When ZnS (P63mc) is measured, the band gap is 3.84 eV (6H). PBEsol+D3 gives 6H-ZnS (P63mc) a calculated widest gap near the Fermi level of 2.024 eV and a calculated gap between filled and empty levels of 2.024 eV.
r2SCAN predicts that a neutral Mg<sub>Sn</sub> center in MgIn<sub>2</sub>SnO<sub>6</sub> (R3) (40-atom host supercell) has a calculated widest gap near the Fermi level of 2.438 eV and a calculated gap between filled and empty levels of 0.000 eV.
HISS gives NaFeAlH<sub>6</sub> (P312) a calculated widest gap near the Fermi level of 4.542 eV and a calculated gap between filled and empty levels of 4.542 eV.
Measurements on HFeO2 (Pnma) find an ordered moment of 3.64 μB (for Fe, 64.8 K, neutron powder diffraction). revPBE0 predicts that HFeO<sub>2</sub> (P1) has a calculated widest gap near the Fermi level of 4.125 eV, a calculated gap between filled and empty levels of 4.125 eV and a largest spin moment on one atom of 4.194 μB.
HSE06 gives Li<sub>2</sub>H<sub>4</sub>O<sub>2</sub>BrI (Pmm2) a calculated widest gap near the Fermi level of 5.130 eV and a calculated gap between filled and empty levels of 5.130 eV.
evGW0@r²SCAN gives Rb<sub>4</sub>SeTe (R-3m) a calculated widest gap near the Fermi level of 3.406 eV and a calculated gap between filled and empty levels of 3.406 eV.
r2SCAN gives a neutral V<sub>Sc</sub> center (site 2 of 2) in MgSc<sub>2</sub>HfN<sub>4</sub> (P2/m) (32-atom host supercell) a calculated widest gap near the Fermi level of 0.467 eV and a calculated gap between filled and empty levels of 0.000 eV.
CAM-B3LYP gives CdZnO2 (R3m) a calculated widest gap near the Fermi level of 4.301 eV and a calculated gap between filled and empty levels of 4.301 eV.